Simulation summary

| Compound | Space group | Case | Theory | Result | observed |
|---|---|---|---|---|---|
| samarium oxyfluoride | R-3m | p-type carriers | HSE06 | S at carrier concentration 1e+18 cm⁻³ and T = 600 K 770 uV/K; S at carrier concentration 1e+19 cm⁻³ and T = 600 K 572 uV/K; S at carrier concentration 1e+20 cm⁻³ and T = 600 K 373 uV/K; S at carrier concentration 1e+21 cm⁻³ and T = 600 K 176 uV/K | - |
| Cd1 Mg30 O32 Zn1 | P4/mmm | - | r2SCAN | formation energy relative to the convex hull 17 meV/atom; cohesive energy per atom 5.12 eV atom⁻¹; crystal density 3.89 g/cm3 | - |
| SrMn2F6 | P-31m | - | r2SCAN+U | Sr c-axis RMS displacement at 298 K 0.090 Å; √⟨u_⊥c²⟩ of Sr at 298 K 0.110 Å; Mn c-axis RMS displacement at 298 K 0.124 Å; √⟨u_⊥c²⟩ of Mn at 298 K 0.096 Å; F c-axis RMS displacement at 298 K 0.148 Å; √⟨u_⊥c²⟩ of F at 298 K 0.133 Å | - |
| Bi3 Nb1 O7 | P-1 | electron carriers | r2SCAN with spin–orbit coupling | S at carrier concentration 1e+18 cm⁻³ and T = 300 K -670 uV/K; S at carrier concentration 1e+19 cm⁻³ and T = 300 K -472 uV/K; S at carrier concentration 1e+20 cm⁻³ and T = 300 K -278 uV/K; S at carrier concentration 1e+21 cm⁻³ and T = 300 K -97 uV/K | - |
| Ge2 O9 Sr3 Ti1 | P-3m1 | - | r2SCAN | vibrational contribution to the free energy at 50 K 63 meV/atom; vibrational contribution to the free energy at 100 K 61 meV/atom; vibrational contribution to the free energy at 200 K 52 meV/atom; vibrational contribution to the free energy at 298 K 36 meV/atom; vibrational contribution to the free energy at 600 K -52 meV/atom; vibrational contribution to the free energy at 1000 K -225 meV/atom | - |
| Ge1 O6 Sr1 W1 | P312 | absolute temperature 600 K | r2SCAN | frequency ω at which the normalized cumulative κL reaches 50% 51 cm-1; frequency ω at which the normalized cumulative κL reaches 90% 151 cm-1 | - |
| Ba3MoO6 | R-3 | at 300 K | r2SCAN | median mean free path of heat carriers 47 nm; median group velocity of heat-carrying phonons 2.1 km s⁻¹; median relaxation time of heat-carrying phonons 19 ps | - |
| kaolinite Al2Si2O5(OH)4 | - | - | r2SCAN+rVV10 | average volume per atom 9.5 Å³ per atom | volume 9.67 Å³/atom (2 K, diffraction) |
| Te4 Zr5 | I4/m | absolute temperature 600 K | r2SCAN | median mean free path of heat carriers 20 nm; median group velocity of heat-carrying phonons 2.1 km s⁻¹; median relaxation time of heat-carrying phonons 9.5 ps | - |
| O7 Sn2 Zn3 | Cmc2_1 | - | r2SCAN | averaged Zn self-IFC 154 N/m; averaged Sn self-IFC 411 N/m; averaged O self-IFC 212 N/m | - |
| Bi2 Rh1 | P-1 | p-type carriers | HSE06 with spin–orbit coupling | S at carrier concentration 1e+18 cm⁻³ and T = 300 K 6 uV/K; S at carrier concentration 1e+19 cm⁻³ and T = 300 K 6 uV/K; S at carrier concentration 1e+20 cm⁻³ and T = 300 K 10 uV/K; S at carrier concentration 1e+21 cm⁻³ and T = 300 K 21 uV/K | - |
| In1 O8 P2 Sc1 | I-4m2 | absolute temperature 300 K | r2SCAN | phonon thermal conductivity along the a axis 8.8 W/(m K); κL,b 8.8 W/(m K); c-axis lattice thermal conductivity 11 W/(m K) | - |
| mercury(II) hydroxide fluoride | P2_12_12_1 | - | r2SCAN | root-mean-square displacement of Hg along one axis at 298 K 0.128 Å; root-mean-square displacement of O along one axis at 298 K 0.136 Å; root-mean-square displacement of H along one axis at 298 K 0.167 Å; root-mean-square displacement of F along one axis at 298 K 0.151 Å | - |
| ordered Hg0.5Zn0.5S | Pmc2_1 | - | r2SCAN | rms vibrational amplitude of Hg in the a direction at 298 K 0.158 Å; rms displacement u_rms of Hg along [010] at T = 298 K 0.166 Å; Hg c-axis RMS displacement at 298 K 0.163 Å; rms vibrational amplitude of Zn in the a direction at 298 K 0.125 Å; rms displacement u_rms of Zn along [010] at T = 298 K 0.129 Å; Zn c-axis RMS displacement at 298 K 0.126 Å | - |
| ordered AuBSe1.5S0.5 | C2 | - | r2SCAN | index of refraction (polarization at polar angle 53° from z, azimuth 0° from x) 3.074; index of refraction (polarization at polar angle 37° from z, azimuth 180° from x) 3.279; refractive index for light polarized along the b axis 3.303 | - |
| La3 N1 O1 S2 | C2/m | - | r2SCAN | root-mean-square displacement of La along one axis at 0 K 0.034 Å; root-mean-square displacement of O along one axis at 0 K 0.059 Å; root-mean-square displacement of N along one axis at 0 K 0.058 Å; root-mean-square displacement of S along one axis at 0 K 0.055 Å | - |